When orthorhombic Cs2PdS2(010) surface (Immm) (7.4-Å-thick slab) is calculated with DFT-HSE06, the calculated band gap is 2.12 eV. When Zr substituting for Pt in A15 Nb3Pt (Pm-3n) (1 in 8) is calculated with MS-PBEl, the density of states N(E) averaged over approximately EF ± 0.4 eV is 0.996 states/eV per atom. When monoclinic Mo4WAl (C2/m) is calculated with DFT-HSE06, the density of states N(E) averaged over approximately EF ± 0.4 eV is 0.411 states/eV per atom. We ran DFT-HSE06 on monoclinic TiGeO4 (Cm) and found that its calculated widest DOS gap near the Fermi level EF is 4.218 eV and its calculated energy gap between occupied and unoccupied states is 4.218 eV. When rhombohedral SrIrZn2(10-10) surface (R-3m) (9.9-Å-thick slab) is calculated with DFT (LDA), the calculated band gap is 0.00 eV. We ran DFT-HSE06 on trigonal Sr2CdO3(11-20) surface (P-3m1) (10.6-Å-thick slab) and found that its calculated min. direct gap is 2.849 eV. When the (100) surface of SrPdCuGe2 (I-4m2) (4.3 Å film) is calculated with DFT-HSE06, the work function is 3.52 eV. We ran r²SCAN+rVV10 on rhombohedral MgY2GeO6(11-20) surface (R-3) (10.8-Å-thick slab) and found that its ionisation energy is 6.63 eV. We ran DFT-r2SCAN on the (100) surface plane of tetragonal cerium disulfide (CeS2) (P4/nmm) (8.0-Å-thick slab) and found that its EA is 6.25 eV. When a (110) film of CoPt2Cu (about 8 Å thick) is calculated with DFT-r2SCAN, the density of states N(E) averaged over approximately EF ± 0.2 eV is 0.753 states/eV per atom, the spin polarisation near the Fermi level is -37.67 % and the maximum local spin moment is 2.254 μ_B. We ran r²SCAN+D3(BJ) on monoclinic ZrMoO5 (C2/c) and found that its conduction-band effective mass is 1.21 m_e. When Al substituting for In in alpha′-Ag3In (Pm-3m) (1 in 8) is calculated with DFT-PBEsol (remark: doubtful), the density of states N(E) averaged over approximately EF ± 0.4 eV is 0.312 states/eV per atom. When Al_Si (site 1 of 2) in monoclinic Mo4Co4GeSi3 (C2) (1 in every 9 substituted) is calculated with DFT-HSE06, the density of states N(E) averaged over approximately EF ± 0.4 eV is 0.387 states/eV per atom. When the (311) surface of diamond cubic Si (Fd-3m) (16.4 Å film, hydrogen-capped) is calculated with LAK, the EA is 3.57 eV. We ran DFT-r2SCAN on the (100) surface of Y3InS (Cmcm) (3.9 Å film) and found that its calculated band gap is 0.00 eV. When cubic MgScRhPd(110) surface (F-43m) (6.7-Å-thick slab) is calculated with DFT-r2SCAN, the density of states N(E) averaged over approximately EF ± 0.2 eV is 0.468 states/eV per atom. When trigonal CsLiZrF6 (P312) is calculated with PBE0, the calculated widest DOS gap near the Fermi level EF is 9.858 eV and the calculated energy gap between occupied and unoccupied states is 9.858 eV. When monoclinic Ca2Ag3AuGe2S8 (P2) is calculated with DFT-PBEsol, the conduction-band effective mass is 0.57 m_e. When orthorhombic FeIrB (Fdd2) is calculated with DFT-HSE06, the total magnetic moment per atom is 1.00 Bohr magnetons per atom. Experimentally, Mg2Si (Fm-3m) has a volume of 21.34 Å³/atom (diffraction). When tetragonal magnesium silicide (Mg2Si) (P4/nmm) is calculated with DFT-PBEsol, the volume per atom is 19.7 Å³ per atom. We ran DFT-PBEsol on tetragonal TiNi5Cu2 (I4/mmm) and found that its bulk elastic modulus is 206 GPa. We ran PET-OMat-S (machine-learned potential) on tetragonal Mg2Zr2PdAuIn2 (P-4m2) and found that its mixing energy relative to MgZrPdIn and MgZrAuIn in the F-43m structure is -4.493 meV atom⁻¹. We ran r²SCAN+D3(BJ)-ATM on BiNO4 (Aem2) and found that its volume per atom is 13.3 Å³ per atom. Experimentally, ScPdSi (Pnma) has a band gap of 0 eV (a metal, no gap). When ScPdSi (Pnma) is calculated with DFT-r2SCAN, the calculated band gap is 0.00 eV. We ran PET-OMAD-S (machine-learned potential) on rhombohedral BaSrSeTe (R3m) and found that its Voigt–Reuss–Hill shear modulus is 21.99 GPa, its E_VRH is 54.83 GPa, its c11 is 61.77 GPa, its c12 is 19.76 GPa, its c13 is 25.68 GPa and its c33 is 59.23 GPa. When a 2D slab of monoclinic Bi5SbS3Te6 (Cm) (2L) is calculated with r²SCAN+D3(BJ)+SOC, the cleaving energy is 0.32 J/m². We ran DFT-HSE06 on a (110) thin film of TiTa2Ru4Al (ca. 9 Å thick, outermost aluminum exchanged for iridium) and found that its work function is 4.78 eV. We ran evGW0@PBEsol on Ga_Al in tetragonal MgAl2Se4 (P-42m) (1 in every 8 substituted) and found that its calculated widest DOS gap near the Fermi level EF is 3.079 eV and its calculated energy gap between occupied and unoccupied states is 3.079 eV. When Y_Cu^{0} in tetragonal YCu4Zn2 (I4/mmm) (calculated in a cell of 28 atoms) is calculated with r²SCAN+rVV10, the density of states N(E) averaged over approximately EF ± 0.4 eV is 0.373 states/eV per atom. We ran PBEsol+DMFT on corundum-type vanadium(III) oxide and found that its max. long-lived d moment (PM state) is 1.628 μ_B, its largest equal-time local magnetic moment of any d shell is 2.060 μ_B and its quasiparticle mass enhancement is 4.874. When monoclinic Ni2Cu3Al4In (Cm) is calculated with DFT-PBEsol, the calculated band gap is 0.00 eV. When Pb substituting for Al (site 3 of 4) in GaAl2N2P (P3m1) (1 in 16) is calculated with r²SCAN+SOC, the density of states N(E) averaged over approximately EF ± 0.4 eV is 0.082 states/eV per atom.